Simulation summary

When stannite-type Cu$_{2}$HgSnS$_{4}$ (-1% uniaxial strain along [110]) is calculated with PET-OMat-S (machine-learned potential) (remark: without LO-TO splitting), the ω$_{max}$(Γ) is 321 cm^-1.
When YNaSTe (space group R3m) is calculated with HSE06, the theoretical minimum direct band gap is 2.888 eV.
When 2-MnP$_{4}$ (-1% biaxial strain in the (010) plane) is calculated with HSE06 (remark: without LO-TO splitting), the ω$_{max}$(Γ) is 573 cm^-1.
We ran HSE06 on MgSO4 (space group I-4) (-0.5% uniaxial strain along [001]) and found that its atomic volume is 17.6 Å³ per atom. As measured, unstrained MgSO4 (Pnma) has a volume of 11.35 Å³/atom (diffraction).
We ran PET-OMAD-S (machine-learned potential) on TaSn (space group #198) and found that its atomic volume is 19.5 Å³ per atom.
We ran PBEsol on BaPdAlSi2 (space group I-4m2) (on the lattice of CaPdAlSi2) and found that its density of electronic states g(E) within roughly 0.2 eV on either side of the Fermi level is 0.240 states/eV per atom, its Drude plasma energy ħω_p averaged over directions is 4.123 eV, its unscreened plasma energy in the basal plane is 4.520 eV, its free-carrier plasma energy in the c direction is 3.181 eV, its direction-averaged ρλ is 20.51 10⁻¹⁶ Ω m² and its ρ$_{0λ}$ within the basal plane is 18.13 10⁻¹⁶ Ω m².
When Ag$_{2}$B$_{2}$SeTe$_{3}$ (space group #5) (+3% biaxial strain in the (001) plane, other dimensions held) is calculated with PBEsol (remark: doubtful), the average high-frequency dielectric constant is 11.41 and the zero-frequency electronic refractive index (directional average) is 3.378.
We ran r²SCAN+rVV10 on Pb$_{2}$SnCl$_{6}$ (space group #166) (on the lattice of Pb2SnBr6) and found that its nearest-neighbor distance averaged over all atoms is 2.905 angstrom and its average distance from the Cl site to its 3 nearest neighbors is 2.905 angstrom.
When Cs2SeI4 (space group I4/mmm) is calculated with LAK, the conduction-band effective mass is 0.51 mₑ.
We ran MS1 on B2 PdAl (space group Pm-3m) and found that its density of electronic states g(E) within roughly 0.2 eV on either side of the Fermi level is 0.307 states/eV per atom and its mean Fermi velocity ⟨v$_{F}$⟩ is 10.16 10⁵ m/s.
We ran r²SCAN+rVV10 on MgCo6P4 (space group P-6m2) and found that its ΔE$_{f}$ is -0.58 eV atom⁻¹.
When rhombohedral perovskite LaAlO$_{3}$ (-1% uniaxial strain along [11-20]) is calculated with HSE06, the theoretical band-gap energy is 4.81 eV. Measurements on unstrained LaAlO3 (perovskite, R-3c) find a band gap of 5.6 eV.
We ran PBEsol on Mo$_{5}$Sn (space group #65) and found that its electron-phonon coupling parameter is 0.718 and its electron mean free path (EMFP) at 300 K is 2.764 nm.
We ran PBEsol on AgAl7 (space group Pmmm) and found that its atomic volume is 16.3 Å³ per atom.
We ran PBEsol on Na2La4Ta2S11O (space group P1) (at 1.5 GPa) (remark: without LO-TO splitting) and found that its ω$_{max}$(Γ) is 614 cm^-1.
When NaLiS (space group #129) is calculated with PET-OMAD-S (machine-learned potential), the ΔE$_{f}$ is -1.23 eV atom⁻¹.